| crystal | symmetry | functional | result | experiment |
|---|---|---|---|---|
| zinc-blende gallium monoarsenide | F-43m | AM05 | volume 22.8 Å³ per atom | volume = 22.59 Å³/atom (diffraction) |
| Ag2CuSn | Pmmm | DFT (LDA) | density of states within about 0.2 eV of the Fermi level 0.296 states/eV per atom; mean Fermi velocity 11.22 10⁵ m/s | - |